Simulation summary

r²SCAN gives NiPtO3 [R-3] a largest on-site spin moment of 1.608 μ_B. rev-vdW-DF2 predicts that MnN2Se2 [P-3m1] (+3% biaxial strain in the (0001) plane) has a magnetic moment per atom of 0.57 μ_B/atom. PBEsol predicts that Ag3InSn2 [P6/mmm] has a ρ_calc of 8.129 g/cm^3, an average nearest-neighbor distance ⟨dNN⟩ of 2.890 Å, a lattice constant a of 5.736 Å, a c-axis lattice parameter of 4.845 Å and an average distance from the Ag site to its 10 nearest neighbors of 2.895 Å. r²SCAN predicts that Ag2CdSiS2Se2 [C2] (+0.8% biaxial strain in the (001) plane) has a calculated VBM–CBM gap of 1.07 eV. When unstrained CdS (phase not stated) is measured, the electron mass is 0.2 m_e (isotropic). LDA gives zinc-blende cadmium sulfide [F-43m] (+1% uniaxial strain along [110]) a me* of 0.10 m0. SevenNet-l3i5 (machine-learned potential) predicts that Bi2TeO6 [Aea2] (+0.75% biaxial strain in the (001) plane) has an E_strain of 1.028 meV per atom and a mean biaxial stress (tension positive) of 1.542 GPa. In the lab, unstrained Ba2Si3O8 (P21/c) shows a refractive index of 1.622 (powder, at 656 nm, middle principal value, immersion). PBEsol predicts that Ba2Si3O8 (dibarium trisilicate) [P21] (-1.5% biaxial strain in the (001) plane) (remark: doubtful: the cell isn't fully relaxed) has a lowest optical phonon frequency at Γ (imaginary shown as negative) of 56.64 cm-1, a relative permittivity εr (electronic contribution, averaged over directions) of 2.905 and a n_avg (long-wavelength limit, mean over directions) of 1.704. TM predicts that W3Ru3AgAl [Pmm2] has a cell volume per atom of 15.0 A^3/atom. r²SCAN+SOC gives AgCdF3 [Pm-3m] a calculated Eg (direct) of 2.596 eV. BEEF-vdW gives NbSnPtSe6 [R3] an E_form of -0.43 eV/atom. MACE-MPA-0 (machine-learned potential) gives CoNi4Ag3 [P4mm] (+1.5% biaxial strain in the (100) plane) an E_strain of 2.806 meV per atom and a mean biaxial stress (tension positive) of 2.102 GPa. PBEsol gives Nb3VCo2Si4 [C2] a cell volume per atom of 13.5 A^3/atom. PBEsol predicts that Cs3H2F [P-3m1] has a lowest optical phonon frequency at Γ (imaginary shown as negative) of 35.11 cm-1, a strong-absorption onset (α = 10 μm⁻¹) of 3.462 eV, a spectral reflectance at 589 nm of 9.321 %, a n(589 nm) of 1.879, an extinction coefficient at 589 nm of 0.000 and a n(193 nm) of 1.705. HSE06 predicts that FeCu2Ga [P4/mmm] (on the lattice of FeNi2Ga) has a calculated VBM–CBM gap of 0.00 eV. PBEsol predicts that Sn3GeO8 [Pmmm] (-0.5% biaxial strain in the (010) plane) has a cell volume per atom of 11.5 A^3/atom. Experiment gives SrTa2O6 (orthorhombic, Pnma) a band gap of 4.4 eV. LDA predicts that SrTa2O6 [P4/mmm] has a calculated Eg (direct) of 2.619 eV. In experiments on CrS (C2/c), the ordered moment is 3.4 μB (for Cr, 77 K). HSE06 gives CrS (chromium(II) sulfide) [P63/mmc] (remark: not the ground state) a spin polarization P close to the Fermi level of 20.36 % and a largest on-site spin moment of 3.221 μ_B. rev-vdW-DF2 predicts that Hf3TiSe5Te3 [P3m1] has a near-Fermi-level density of states (DOS, window half-width ≈ 0.4 eV) of 0.318 states/eV per atom. TM predicts that LiCu2TaSeS3 [C2] (remark: doubtful: it includes the strain energy of another functional's geometry) has an energy difference ΔE with respect to the Cm ordered configuration of 0.546 meV per atom. PBEsol gives Mg3HgS4 [Pmm2] (remark: doubtful) a direction-averaged hole mass mh (harmonic mean) of 0.854 m0. LDA gives La2TiZnAs2O2 [P-4m2] (-0.75% uniaxial strain along [100]) a calculated VBM–CBM gap of 0.00 eV. HSE06+D3 predicts that C11H24Cl6Ga2Te2 [P-1] has a calculated Eg (direct) of 5.079 eV. PBEsol gives Pt4Cu3Al [I4/mmm] (+1% biaxial strain in the (001) plane) a cell volume per atom of 13.5 A^3/atom. MGGAC predicts that As4Se2S3 [C2/c] (-2.4% uniaxial strain along [100]) (remark: doubtful) has a direction-averaged hole mass mh (harmonic mean) of 0.517 m0. PET-OMat-S (machine-learned potential) predicts that Fe4MnPd3 [P4/mmm] (remark: without LO-TO splitting) has a maximum zone-center phonon frequency (no LO-TO splitting) of 265 cm-1. WC gives In3PAsSb [Pm] a calculated VBM–CBM gap of 0.00 eV. SevenNet-l3i5 (machine-learned potential) gives NbRu5CuAl5 [I-4m2] a bulk modulus B0 of 190 GPa. MACE-MPA-0 (machine-learned potential) predicts that cubic PuAl3 (+3% biaxial strain in the (001) plane) has a max. Γ phonon freq. (computed cell) of 224.8 cm-1, an E_strain of 15.86 meV per atom and a mean biaxial stress (tension positive) of 4.066 GPa. HSEsol gives BaCo3Cu2 [P6/mmm] a magnetic moment per atom of 0.79 μ_B/atom. SCAN+rVV10 predicts that C3H20Cl2N2O5Pt [P-1] (at 2 GPa) has a calculated Eg (direct) of 2.512 eV. PBEsol gives VFeCoNi [Pmmm] (remark: doubtful) a ρ_calc of 8.668 g/cm^3, an average nearest-neighbor distance ⟨dNN⟩ of 2.468 Å, a lattice constant a of 3.461 Å, a unit-cell edge length b of 3.519 Å, a c-axis lattice parameter of 3.530 Å and an average distance from the Fe site to its 12 nearest neighbors of 2.477 Å. r²SCAN predicts that Sc4RhAu2Ga [R-3m] (at 4.5 GPa) has a near-Fermi-level density of states (DOS, window half-width ≈ 0.2 eV) of 0.577 states/eV per atom.